First-principles data

| Crystal | Symmetry | Case | expt. | Method | Remark | Result |
|---|---|---|---|---|---|---|
| orthorhombic Y2ScInN4 | Cmmm | - | - | HSE06 | - | V/N 13.3 A^3/atom |
| tetragonal CsFeSb | P4/nmm | at 2 GPa | - | PBEsol | - | ρ_calc 6.381 g/cm^3; mean nearest-neighbour (NN) spacing 2.865 Å; shortest Cs–neighbor distance in the first coordination shell 3.524 Å; d_max from Cs to its first coordination shell 3.524 Å; volumetric change -26.19 % |
| monoclinic Cu2ZrS3 | P2_1/m | - | - | r²SCAN+D3(BJ) | - | conduction-band effective mass 0.77 m_0 |
| orthorhombic Cr2RhPt | Cmmm | same cell size and shape as V2RhPt | - | PBEsol | - | B0 212 GPa |
| monoclinic La3AsS3 | P2_1/m | +0.8% axial strain in the [001] direction | - | PBEsol | - | V/N 28.1 A^3/atom |
| orthorhombic HfSnS2Te2 | Imma | +2.4% equibiaxial strain in (001), other strain components zero | - | SCAN | - | mean density of states in a window of roughly ±0.4 eV centred on EF 0.302 states/eV per atom |
| rhombohedral HgMn3S2Te2 | R3m | - | - | MACE-MPA-0 (machine-learned potential) | - | modulus of rigidity (Hill average) 14.65 GPa; modulus of elasticity (Hill average) 38.62 GPa; elastic stiffness constant C11 61.14 GPa; elastic stiffness constant C12 28.71 GPa; elastic stiffness constant C13 19.38 GPa; elastic stiffness constant C33 61.96 GPa |
| trigonal Fe3Co4Pd3 | P3m1 | - | - | optB86b-vdW | - | mean density of states in a window of roughly ±0.2 eV centred on EF 1.080 states/eV per atom; spin polarization near EF -69.29 %; largest on-site spin moment 2.702 μB |
| tetragonal Ti2SiGeO8 | I-4m2 | - | - | PBEsol | - | εs 29.0 |
| cubic manganese aluminum | Pm-3m | +1% equibiaxial strain in (110), other strain components zero | - | PBEsol | - | computed bandgap 0.00 eV |
| monoclinic Hf2ZrSiO8 | Pm | - | - | PBEsol | - | average nearest-neighbor distance at the 5-coordinate Si site 1.782 Å |
| monoclinic Al3AsSb2 | Cm | same cell size and shape as Ga3AsSb2 | - | AM05 | - | mean density of states in a window of roughly ±0.2 eV centred on EF 0.388 states/eV per atom |
| hexagonal ReCoGe | P-62m | - | - | PET-OMat-S (machine-learned potential) | - | elastic stiffness constant C44 93.07 GPa; Poisson's ratio from the Hill-averaged bulk and shear moduli 0.313; polycrystalline longitudinal elastic wave velocity vl 5.202 km/s; polycrystalline shear wave velocity 2.716 km/s; Debye temperature derived from elastic moduli 382.9 K |
| Ta4C3P | R-3m | on the lattice of Zr4C3P | - | r²SCAN | - | mean nearest-neighbour (NN) spacing 2.364 Å; first-shell ⟨d⟩ at the Ta site 2.334 Å |
| cinnabar-type mercury selenide | P3_221 | [11-20]–[1-100] shear strain: +1.2% | - | r²SCAN+D3(BJ) | doubtful: two programs disagree under rev-vdW-DF2 | mean nearest-neighbour (NN) spacing 2.527 Å; shortest Se–neighbor distance in the first coordination shell 2.527 Å; d_max from Se to its first coordination shell 2.529 Å |
| hexagonal Co10CuPd | P-6m2 | - | - | PBEsol | - | V/N 10.9 A^3/atom |
| CaAu4Sn | F-43m | - | - | r²SCAN | - | V/N 20.7 A^3/atom |
| cubic CaZrPb2O6 | F-43m | - | - | SevenNet-l3i5 (machine-learned potential) | - | minimum optical phonon frequency ω_min at the Γ point (imaginary modes negative) -210.9 cm-1 |
| monoclinic Sr2Hf2ZrO8 | C2/m | - | - | r²SCAN | - | enthalpy of formation -3.68 eV per atom |
| trigonal LaLuCu2O4 | P-3m1 | - | - | SCAN | - | computed bandgap 2.90 eV |
| tetragonal LaBi2O4Cl | P4/mmm | +0.5% biaxial strain parallel to (001) | unstrained LaBi2O4Cl (P4/mmm): a = 3.955, c = 9.127 Å (X-ray and neutron powder diffraction) | r²SCAN | - | cell length a 3.976 Å; unit-cell parameter c 9.109 Å; ρ_calc 7.570 g/cm^3; mean nearest-neighbour (NN) spacing 2.433 Å; shortest Cl–neighbor distance in the first coordination shell 3.437 Å; d_max from Cl to its first coordination shell 3.976 Å |
| tetragonal SrCuMnGe2 | I-4m2 | +3% axial strain in the [001] direction | - | TM | doubtful: the cell isn't fully relaxed | V/N 18.8 A^3/atom |
| trigonal CdGe3C2 | P3m1 | - | - | PET-OMat-S (machine-learned potential) | - | V/N 17.4 A^3/atom |
| Zr3Au2In | P4/mmm | +2% uniaxial strain along [001] | - | MS2 | - | computed bandgap 0.00 eV |